Computed values

Q: What does r2SCAN give for Zr3NbO8 in Pmmm?
A: The lattice parameter a is 3.585 Å, the b is 5.050 Å, the cell parameter along the c axis is 7.172 Å, the ρ_calc is 6.325 g/cm3 and the average nearest-neighbor distance is 2.180 Å.

In experiments on CaSe (Fm-3m), the band gap is 3.85 eV.
Task: estimate the r2SCAN result for NaCl-type calcium selenide.
Answer: theoretical band gap 2.52 eV